r²SCAN run on AlLaZn₃ (space group I4mm), uniaxially strained by +1.6% along [110] finished: theoretical energy band gap = 0.0 eV
HSE06 run on Au₅GeZn₄ (space group P4/mmm), at 8 GPa finished: near-Fermi-level density of states (DOS, window half-width ≈ 0.2 eV) = 0.187 states/eV per atom
r²SCAN+D3(BJ) run on C₁₃H₉BrN₂O₂S (space group P2₁/c) finished: atomic volume = 11 Å³ per atom; vs observed: volume 11.37 Å³/atom (294 K, diffraction)
AK13 run on GeO₄Zr (space group P4/nbm) (remark: doubtful) finished: directionally averaged hole effective mass (harmonic mean) = 2.583 m₀
r²SCAN run on ordered In₀.₂₅Sc₀.₇₅N (space group R3m) finished: unit-cell parameter a = 3.482 Å, cell parameter along the c axis = 33.88 Å, density = 4.282 g/cm^3, ⟨dNN⟩ = 2.113 Å, smallest first-neighbour distance of nitrogen = 2.094 Å, largest N–ligand distance in the first coordination shell = 2.175 Å
HSE06 run on Zr4Ta2SiC4 (space group C2/m) finished: theoretical energy band gap = 0.0 eV
PBEsol+DMFT run on La₃Ni₂S₆ (space group I4/mmm), biaxial ε∥ = -1.2%, (001) plane finished: largest long-lived d-shell local moment in the paramagnetic state = 0.406 μ_B, maximum equal-time d-shell moment = 1.039 μ_B, effective mass enhancement = 1.846
r²SCAN run on AuHf₅ (space group C2/m), same cell size and shape as Nb₅Au finished: ⟨dNN⟩ = 2.831 Å, avg. NN distance at the Hf site (14 neighbors) = 3.049 Å
HSE06+D3(BJ) run on S₃Sb₃ScTe₃ (space group Pm) finished: theoretical direct gap Eg,dir = 0.960 eV
HSE06+D3 run on C14H4S12 (space group P-1), at 6 GPa finished: theoretical direct gap Eg,dir = 1.486 eV
r²SCAN+rVV10 run on Au₂BaSi (space group R3m) finished: E_f = -0.4 eV/atom
HSE06+BSE run on C14H10N4O4 (space group P-1) finished: binding energy Eb of the lowest-energy direct exciton = 3.046 eV
HSE06 run on Al₂Fe₉Ga (space group C2/c) (remark: doubtful: it includes the strain energy of another functional's geometry) finished: E_f = 0.0 eV/atom
r²SCAN run on ordered Hf₀.₂Zr₀.₈Zn (space group P4/mmm), uniaxially strained by -0.8% along [100] finished: atomic volume = 18 Å³ per atom
WC run on C₂FeSc (space group P4/nmm) finished: atomic volume = 10 Å³ per atom
HSE06 run on AgCo₂Ru₂ (space group I4mm), same cell size and shape as Ru₂Co₂Cu (remark: doubtful: it relaxed to a cell whose proportions differ from the given one's by over 8%) finished: net spin moment = 1.6 μB per atom
SCAN run on Al₇CoCu₄ (space group Cmm2), at 16 GPa finished: theoretical energy band gap = 0.0 eV
PBEsol run on ZrRh6Al (space group P4/mmm), -1% biaxial strain in the (001) plane finished: near-Fermi-level density of states (DOS, window half-width ≈ 0.2 eV) = 0.814 states/eV per atom, strain energy = 2.807 meV atom⁻¹, average in-plane stress (σxx + σyy)/2 (tensile > 0) = -2.966 GPa
PET-OMat-S (machine-learned potential) run on Rb2PtBrCl2I (space group Amm2) (remark: without LO-TO splitting) finished: top zone-centre optical mode = 301 cm⁻¹
PET-OMat-S (machine-learned potential) run on B₂Co₃Ti (space group P6/mmm) finished: Voigt–Reuss–Hill shear modulus = 140.6 GPa, aggregate Young's modulus Y (VRH) = 355.4 GPa, C11 = 421.5 GPa, C12 = 114.0 GPa, C13 = 203.0 GPa, C33 = 375.7 GPa
rev-vdW-DF2 run on FeNiSe (space group P3̄m1) finished: theoretical energy band gap = 0.0 eV
r²SCAN run on CuFSeSr (space group P4/nmm), under biaxial strain of +1.5% in the (001) plane, other dimensions fixed finished: ⟨dNN⟩ = 2.515 Å, smallest first-neighbour distance of copper = 2.531 Å, largest Cu–ligand distance in the first coordination shell = 2.531 Å
PBEsol run on Co₂GaZr Heusler alloy finished: net spin moment = 0.2 μB per atom
PBEsol run on Hf4CN (space group I41md) finished: softest optical mode frequency at q = 0 (negative if unstable) = 43.49 cm⁻¹
PBEsol run on La2MgN3 (space group Immm) finished: E_f = -0.9 eV/atom
RS-DDH run on C₄H₆O₂ (space group P2₁/c), at 1.5 GPa finished: theoretical energy band gap = 9.0 eV
PBEsol run on HfN₃Ti₂ (space group C2/m) finished: E_f = -1.9 eV/atom
r²SCAN run on CaGa₆Pt (space group P4/mmm), biaxial ε∥ = -1%, (001) plane finished: atomic volume = 19 Å³ per atom
PET-OMat-S (machine-learned potential) run on Li2PdAl (space group F-43m) finished: atomic volume = 14 Å³ per atom; vs observed: volume 13.72 Å³/atom (diffraction)
rev-vdW-DF2 run on Mo₂S₃Se₃Ta (space group Cm), biaxial ε∥ = +1.5%, (001) plane finished: near-Fermi-level density of states (DOS, window half-width ≈ 0.2 eV) = 0.373 states/eV per atom, strain energy = 2.935 meV atom⁻¹, average in-plane stress (σxx + σyy)/2 (tensile > 0) = 1.692 GPa
PBEsol run on AlO₃Y (space group Pnma), biaxial ε∥ = +3%, (100) plane finished: theoretical energy band gap = 5.4 eV
revTPSS run on Fe₂Mn₃Pt (space group P3̄m1) finished: near-Fermi-level density of states (DOS, window half-width ≈ 0.2 eV) = 0.698 states/eV per atom, electron spin polarization in an energy window around EF = 78.68 %, maximum site-projected spin moment = 2.847 μ_B